r²SCAN gives CrPt<sub>9</sub>Ag<sub>2</sub> in P4/mmm a calculated band gap of 0.0 eV.
r²SCAN gives rhombohedral LaFeO<sub>3</sub> in R-3c (under uniaxial strain of +1% in the [11-20] direction) (remark: doubtful: the cells may differ in a second way, such as a distortion that only some of them made, so their differences needn't come from the stated change) a calculated band gap of 0.0 eV.
TPSSh gives AgCdInSe<sub>3</sub> in Cm (Cm ordering, 57% unlike pairs) a calculated band gap of 0.5 eV.
r²SCAN gives Y<sub>5</sub>CoHg<sub>4</sub> in P4/mmm (pressure: 1 GPa) a calculated band gap of 0.0 eV.
HSE gives Ag<sub>4</sub>Bi in C2/m a calculated band gap of 0.0 eV.
PBEsol+DMFT gives FeGeAl in I4mm a calculated band gap of 0.0 eV.
r²SCAN predicts that La2Ir4GeSi3 in P-4m2 (-3.6% biaxial strain in the (001) plane, other dimensions held) has a calculated band gap of 0.0 eV.
r²SCAN predicts that Mn<sub>5</sub>NiCu<sub>4</sub> in P3m1 (remark: not the ground state) has a calculated band gap of 0.0 eV.
HLE16 predicts that LiH<sub>4</sub>PCO<sub>3</sub> in P2<sub>1</sub>/c (under uniaxial strain of +2.4% in the [010] direction) has a calculated band gap of 7.8 eV.
r²SCAN gives Ag4Sn in C2/m (+3.6% biaxial strain in the (100) plane, other dimensions held) a calculated band gap of 0.0 eV.
HSE gives WTi<sub>3</sub>O<sub>8</sub> in Immm (biaxially strained by +2.4% in the (001) plane) a calculated band gap of 0.0 eV.
M06-SX gives PbCd<sub>2</sub>Se<sub>3</sub> in P2<sub>1</sub>/m a calculated band gap of 1.0 eV.
HSEsol predicts that Co<sub>2</sub>PdSe<sub>4</sub> in P-1 (P-1-type ordering) has a calculated band gap of 0.0 eV.
HSE gives YPd<sub>2</sub>Zn in Pmma a calculated band gap of 0.0 eV.
HSE predicts that PdPbI<sub>6</sub> in R-3m (biaxially strained by -0.75% in the (0001) plane) has a calculated band gap of 0.0 eV.
HSE06+D3(BJ) predicts that Zr<sub>2</sub>S<sub>3</sub>Se in Fmm2 (pressure: 16 GPa) has a calculated band gap of 0.0 eV.
DD-RSH-CAM gives Cu3NbSeTe3 in R3m a calculated band gap of 1.5 eV.
HSE12s gives Pt<sub>3</sub>Cu<sub>4</sub>Sn in C2/m a calculated band gap of 0.0 eV.
mTASK predicts that BaAg<sub>2</sub>GeS<sub>4</sub> in I222 has a calculated band gap of 1.5 eV. Experiment gives BaAg2GeS4 (tetragonal, I-42m) a band gap of 2.02 eV.
GGA-PBEsol gives Pd<sub>4</sub>Ag<sub>5</sub> in C2/m (+1.5% (001) biaxial strain, out-of-plane dimension fixed) a calculated band gap of 0.0 eV.
HSE gives Hf3Ti3CoSeS in P-6 a calculated band gap of 0.0 eV.
HSE predicts that Hf<sub>3</sub>VNi<sub>4</sub> in P4/mmm has a calculated band gap of 0.0 eV.
HISS gives Cd6InSb in I4/mmm a calculated band gap of 0.0 eV.
HSE gives UAs2 in Pnma a calculated band gap of 0.0 eV. In experiments on UAs2 (P4/nmm), the band gap is 0 eV (a metal, no gap).
HISS gives Nb2Mo5 in C2/m (+1.5% biaxial strain in the (001) plane) a calculated band gap of 0.0 eV.
HSE gives MnNi<sub>7</sub> in Fm-3m (pressure: 16 GPa) a calculated band gap of 0.0 eV.
GGA-PBEsol gives Zn<sub>3</sub>CdHgSeTe<sub>4</sub> in Pm (under uniaxial strain of -1.5% in the [010] direction) a calculated band gap of 0.0 eV.
HSE12s gives SrPb<sub>2</sub>Sb<sub>2</sub> in R-3m a calculated band gap of 0.0 eV.
DD-r²SCANH predicts that CdSiN<sub>2</sub> in I-42d (biaxially strained by +2.4% in the (001) plane) has a calculated band gap of 3.3 eV.
r²SCAN predicts that C54 TiGe<sub>2</sub> (under uniaxial strain of +2% in the [100] direction) has a calculated band gap of 0.0 eV. Measurements on unstrained TiGe2 (Fddd) find a band gap of 0 eV (metallic, no gap).
GGA-PBEsol predicts that Fe<sub>10</sub>CoPd in C2/m (under uniaxial strain of +2% in the [010] direction) has a calculated band gap of 0.0 eV.
PBEsol+DMFT predicts that IrCo<sub>5</sub> in P-62m has a calculated band gap of 0.0 eV.